1. AsP3 (space group R3): r2SCAN meta-GGA length of lattice vector a 7.918 Å, c-axis lattice parameter 4.560 Å
2. AlLiRb2H6 (space group P-3m1, #164), neutral O interstitial, vs. pure elements, 60 atoms/cell: DFT (PBEsol) energy of formation -3.73 eV
3. RhCrTi2 (space group P4/mmm, #123), (110)-oriented surface, film 10.6 angstroms in thickness: DFT (PBEsol) DOS within ~0.2 eV of E_F 1.013 states/eV per atom, spin polarization around the Fermi energy -23.52 %, highest spin moment of any atom 1.989 μ_B
4. C2N2H5Cl (space group Cmc21, #36), free-standing 2D crystal, 3-layer slab: HSE06+D3 calculated E_gap 4.88 eV
5. Nb4N5 (space group I4/m, #87): r2SCAN meta-GGA length of lattice vector a 6.878 Å, c-axis lattice parameter 4.282 Å, crystallographic density D_x 7.241 g cm⁻³, mean distance to the closest neighbouring atom 2.111 Å, shortest nearest-neighbor distance 2.080 Å [experimental value: a = 6.853, c = 4.27 Å (powder)]
6. Ir2YB2 (space group Fddd, #70), (010)-oriented surface, film 6.9 angstroms in thickness: r2SCAN meta-GGA surface energy per unit area 2.01 J/m2
7. Rb2N3I (space group P4/mbm, #127), (100)-oriented surface, film 15.5 angstroms in thickness: r2SCAN meta-GGA ionization potential (IP) 5.52 eV
8. InNi2CoSb (space group P-6m2, #187), (11-20)-oriented surface, film 8.2 angstroms in thickness: DFT (PBEsol) surface energy per unit area 1.35 J/m2